1. AlY$_{3}$ in Pm$\bar{3}$m, No. 221: PET-OMAD-S (machine-learned potential) (remark: without LO-TO splitting) ω$_{max}$(Γ) 195 cm-1
2. Zn$_{4}$KP$_{2}$As in P4/mmm, No. 123: MACE-MPA-0+D3(BJ) (machine-learned potential) (remark: without LO-TO splitting) ω$_{max}$(Γ) 308 cm-1
3. NbNi2 in P6/mmm, on the lattice of MoNi2: LDA (remark: without LO-TO splitting) ω$_{max}$(Γ) 315 cm-1
4. SnIrTe in P2$_{1}$/c, No. 14: PET-OMat-S (machine-learned potential) (remark: without LO-TO splitting) ω$_{max}$(Γ) 222 cm-1
5. CoLaH$_{6}$ in R$\bar{3}$m, No. 166: PET-OMat-S (machine-learned potential) (remark: without LO-TO splitting) ω$_{max}$(Γ) 1894 cm-1
6. Sc$_{2}$SbSe in P4/mmm, No. 123: r²SCAN (remark: without LO-TO splitting) ω$_{max}$(Γ) 260 cm-1
7. Mo$_{2}$BaK$_{2}$O$_{8}$ in R$\bar{3}$m, No. 166, +2% uniaxial deformation along [1$\bar{1}$00], cell otherwise fixed: PBEsol (remark: without LO-TO splitting) ω$_{max}$(Γ) 905 cm-1
8. PbLaSbO$_{6}$ in P312, No. 149, under 20 GPa pressure: BLYP (remark: without LO-TO splitting) ω$_{max}$(Γ) 694 cm-1
9. CdAt$_{2}$ in R$\bar{3}$m, No. 166, under 1.5 GPa pressure: PET-MAD-S 1.6+D3(BJ) (machine-learned potential) (remark: without LO-TO splitting) ω$_{max}$(Γ) 134 cm-1
10. Bi2SiO5 in Cmc21, -3% uniaxial strain along [100]: r²SCAN (remark: without LO-TO splitting) ω$_{max}$(Γ) 1029 cm-1
11. CdAg$_{2}$SiSe$_{3}$Te in Cm, No. 8: HSE06 (remark: without LO-TO splitting) ω$_{max}$(Γ) 410 cm-1
12. In$_{2}$Cu in Fm$\bar{3}$m, No. 225: PET-OMAD-S (machine-learned potential) (remark: without LO-TO splitting) ω$_{max}$(Γ) 154 cm-1
13. L12 Co$_{3}$Pt: WC (remark: without LO-TO splitting) ω$_{max}$(Γ) 247 cm-1
14. NiAs-type TiSe, biaxially strained by +2% in the (11$\bar{2}$0) plane: vdW-DF3-opt1 (remark: without LO-TO splitting) ω$_{max}$(Γ) 255 cm-1
15. PbCs$_{2}$Cl$_{2}$At$_{2}$ in I4/mmm, No. 139, under 1.5 GPa pressure: LDA (remark: without LO-TO splitting) ω$_{max}$(Γ) 175 cm-1
16. AgAuNiSr in R3m, No. 160: r²SCAN (remark: without LO-TO splitting) ω$_{max}$(Γ) 203 cm-1
17. AsSeCl in C2/m, at 4 GPa: LDA (remark: without LO-TO splitting) ω$_{max}$(Γ) 300 cm-1
18. KRhSe2 in P-3m1: PET-OMat-S (machine-learned potential) (remark: without LO-TO splitting) ω$_{max}$(Γ) 223 cm-1
19. Nb$_{3}$Ta$_{3}$As$_{3}$Sb$_{2}$P in C2, No. 5, under 4 GPa pressure: PBEsol (remark: without LO-TO splitting) ω$_{max}$(Γ) 375 cm-1
20. AgPd$_{2}$W in P4/mmm, No. 123, biaxially strained by +1.5% in the (001) plane: EAM (force field) (remark: without LO-TO splitting) ω$_{max}$(Γ) 188 cm-1
21. PdLaGe$_{2}$Si in I4mm, No. 107: r²SCAN (remark: without LO-TO splitting) ω$_{max}$(Γ) 332 cm-1
22. VTlF$_{6}$ in R$\bar{3}$m, No. 166: HSE06 (remark: without LO-TO splitting) ω$_{max}$(Γ) 685 cm-1
23. Cu2O in Pn-3m, +3% shear strain between [110] and [001]: PBEsol (remark: without LO-TO splitting) ω$_{max}$(Γ) 656 cm-1; vs experiment: unstrained Cu2O (Pn-3m): highest zone-centre phonon 79 meV (Γ4- (Γ15-) mode)
24. 3R-WS2 in R3m, -2.4% uniaxial strain along [1-100]: optB86b-vdW (remark: without LO-TO splitting) ω$_{max}$(Γ) 433 cm-1; vs experiment: WS2 (P63/mmc): highest zone-centre phonon 438 cm⁻¹ (at 300 K, by infrared reflectance, on a pressed pellet)
25. FeRuSc$_{2}$ in P4/mmm, No. 123: PET-OMat-S (machine-learned potential) (remark: without LO-TO splitting) ω$_{max}$(Γ) 223 cm-1
26. LaMg2Zn2 in C2/m: MACE-MPA-0 (machine-learned potential) (remark: doubtful: it relaxed to a cell whose proportions differ from the given one's by over 8%; without LO-TO splitting) ω$_{max}$(Γ) 238 cm-1
27. ordered Ta$_{0.5}$Nb$_{0.5}$Bi in Pmm2, No. 25, biaxially strained by -2% in the (010) plane: r²SCAN (remark: without LO-TO splitting) ω$_{max}$(Γ) 212 cm-1
28. ZnCu$_{4}$Ge$_{2}$ in P4/mmm, No. 123: PET-OMat-S (machine-learned potential) (remark: without LO-TO splitting) ω$_{max}$(Γ) 238 cm-1
29. Ir4PdAuZn6 in I4/mmm, +2% uniaxial strain along [001]: PBEsol (remark: without LO-TO splitting) ω$_{max}$(Γ) 238 cm-1
30. Ag2Ga3 in P-3m1: r²SCAN (remark: without LO-TO splitting) ω$_{max}$(Γ) 166 cm-1
31. Zn$_{3}$Be$_{3}$S$_{5}$Se in P3m1, No. 156, biaxially strained by +1% in the (0001) plane: r²SCAN (remark: without LO-TO splitting) ω$_{max}$(Γ) 626 cm-1
32. Pt$_{5}$W in P$\bar{6}$2m, No. 189, +2% uniaxial strain parallel to [1$\bar{1}$00]: SevenNet-0 (machine-learned potential) (remark: without LO-TO splitting) ω$_{max}$(Γ) 126 cm-1